Experiment gives Bi2Zr2O7 (defect fluorite, Fm-3m) a band gap of 2.27 eV (powder, UV-Vis-NIR diffuse reflectance). G0W0@HSE06 predicts that Bi2Zr2O7 [Fd-3m] has a minimum direct G0W0 band gap (HSE06 starting point) of 4.52 eV and a difference between the lowest direct and fundamental band gaps (E_dir − Eg) from G₀W₀ on top of HSE06 of 0.01 eV.
r2SCAN+rVV10 gives zinc-blende InAs a total magnetic moment per atom of 0.0 μB/atom.
r2SCAN+DMFT at 600 K with a fixed double counting, paramagnetic predicts that Ti2Co3RhIn2 [P4/nmm, #129] (double counting: fixed, bands: r2scan, kelvin: 600) has an Eg (DMFT, paramagnetic) of 0.0 eV, a largest long-lived local moment along one axis in paramagnetic DMFT of 0.45 Bohr magnetons and a largest unscreened (instantaneous) local moment along one axis within DMFT of 1.56 Bohr magnetons.
r²SCAN predicts that CaCo3Cu5 [P3m1, #156] (remark: the magnetic order is undecided) has a largest site-resolved magnetic moment of 1.97 Bohr magnetons, a μ_0M_s of 0.53 T, an absolute value of the spin polarization at EF of 30 % and an energy change from FM to the most stable non-FM ordering of 0.0 meV per magnetic atom.
r²SCAN gives Hf3ZrCrFeAl6 [R3m, #160] a formation enthalpy of -0.5 eV atom⁻¹.
r2SCAN+rVV10 gives NiFeAl2S5 [R3m, #160] (remark: the magnetic order is undecided) a largest site-resolved magnetic moment of 3.27 Bohr magnetons, a μ_0M_s of 0.08 T and an absolute value of the spin polarization at EF of 22 %.
r²SCAN gives ErMo3 [R-3m] (remark: 4f moments left out) a total magnetic moment per atom of 0.0 μB/atom.
r2SCAN+rVV10 gives Cr2As [P4/nmm, #129] a total magnetic moment per atom of 0.0 μB/atom.
derived from the RPA on formation and cohesion (on r2SCAN's orbitals) predicts that Li2Al3AsS4 [I-4m2, #119] has a RPA heat of formation per unit mass of 4.305 kJ/g.
r²SCAN gives BaAu2NbS4 [Cm] a largest site-resolved magnetic moment of 0.32 Bohr magnetons, a μ_0M_s of 0.01 T and an absolute value of the spin polarization at EF of 27 %.
When LuNiO3 (P21/c) is measured, the ordered moment is 1.4 μB (monoclinic P21/n, for Ni, larger-moment Ni site, charge-ordered). r2SCAN+U predicts that LuNiO3 [P21/c] has a largest site-resolved magnetic moment of 1.49 Bohr magnetons, a μ_0M_s of 0.23 T and an energy change from FM to the most stable non-FM ordering of 24 meV per magnetic atom.
r²SCAN predicts that Ti3(CN2)4 [P6_3/mmc, #194] has a mean atomic volume of 11 Å³/atom.